Computed values

Compound & Symmetry & Case & Functional & Result & observed \\
\hline
SnCl2 & C2/m & -1.2% biaxial strain in the (100) plane & DFT-LDA & atomic volume 25.0 Å³ per atom & unstrained SnCl2 (Pnma): volume = 26.49 Å³/atom (diffraction) \\
MgGa2S4 & Cmcm & - & r²SCAN0 & calculated E_gap 1.69 eV & - \\